NaBiPd₂F₈ (I422, no. 97) by r2SCAN+rVV10 -> E_f -2.1 eV per atom
KYS₂ (R-3m, no. 166) by HSE06 -> theoretical minimum vertical gap between the valence and conduction bands 4.10 eV
Ag₂S₄O₁₃ (C2, no. 5) by r2SCAN+rVV10 -> density 3.56 g/cc, energy relative to the most stable decomposition products 33 meV per atom, cohesive energy (E_coh) 4.04 eV per atom
tetragonal YNbO4 (I41/a) by r²SCAN -> density 5.50 g/cc, energy relative to the most stable decomposition products -110 meV per atom, cohesive energy (E_coh) 7.11 eV per atom; vs expt.: density = 5.7 g/cm³ (fergusonite, tetragonal, natural mineral)
Zr₂Pt₃Si (R-3m, no. 166) by r²SCAN -> average volume per atom 17 Å³ per atom
LaScOSe₂ (C2/m, no. 12) by HSE06 -> theoretical energy band gap 1.1 eV
LuRhAl (Pnma, no. 62) by r²SCAN -> density 9.30 g/cc, energy relative to the most stable decomposition products -51 meV per atom, cohesive energy (E_coh) 5.44 eV per atom, Fermi-level density of states 0.49 per eV per atom
LaYS₃ (lanthanum yttrium sulfide) (Pnma, no. 62) by HSE06 -> theoretical energy band gap 1.6 eV; vs expt.: LaYS3 (P21/m): band gap = 2.0 eV (at an unstated temperature)
Li₂TiBO₅ (P4/nmm, no. 129) by r²SCAN -> E_f -2.5 eV per atom
Rb2SnTeO6 (P-31c) by r2SCAN+rVV10 -> shear modulus G 34 GPa, E 87 GPa
Hf3Ta2Pt3 (P63/mcm) by PBE -> average volume per atom 19 Å³ per atom
CsMgPO₄ (caesium magnesium phosphate) (Pnma, no. 62) by r²SCAN -> density 3.49 g/cc, energy relative to the most stable decomposition products -50 meV per atom, cohesive energy (E_coh) 5.18 eV per atom